First-principles data

| compound | case | theory | valence band maximum below the vacuum level [eV] | expt. |
|---|---|---|---|---|
| ilmenite magnesium titanate | (0001)-oriented surface, 9.2 Å thick layer | PBE+U | 5.75 | - |
| zinc blende cadmium telluride | (110)-oriented surface, 9.3 Å thick layer | PBE | 5.32 | ionisation energy = 5.78 eV ((110) face) |